compound & symmetry & functional & remark & result & expt. \\
\hline
Tl$_2$Te$_3$ & Cc & B3LYP & it relaxed far from the starting structure & volume 45.0 Å³/atom & volume = 32.91 Å³/atom (diffraction) \\
perovskite ZnKF$_3$ & - & r2SCAN & - & elastic constant C33 148 GPa; elastic constant C44 37.1 GPa; elastic constant C66 37.1 GPa & C44 = 38.1 GPa \\